Simulation summary

Na₄ZnTe₂Cl₂ (I4/mmm) by SevenNet-l3i5 (machine-learned potential) -> bulk elastic modulus 19 GPa
chalcopyrite magnesium silicon nitride by PBEsol -> bulk elastic modulus 179 GPa; vs experiment: MgSiN2 (Pna21): bulk modulus = 184 GPa (powder)
ScSn₃N₄ (Pm3̄m) by PBE -> bulk elastic modulus 145 GPa
In5N3As2 (I-4m2) by PET-OMat-S (machine-learned potential) -> bulk elastic modulus 79 GPa
NbTaW₂Mo₄ (R3̄m) by PET-OMat-S (machine-learned potential) -> bulk elastic modulus 247 GPa
HfNb₂C₃ (C2/m) by SevenNet-l3i5 (machine-learned potential) -> bulk elastic modulus 276 GPa
Sc₂YN₃ (Immm) by MACE-MPA-0 (machine-learned potential) -> bulk elastic modulus 188 GPa
TaNb₅CN₅ (P3m1) by PET-OMAD-S (machine-learned potential) -> bulk elastic modulus 286 GPa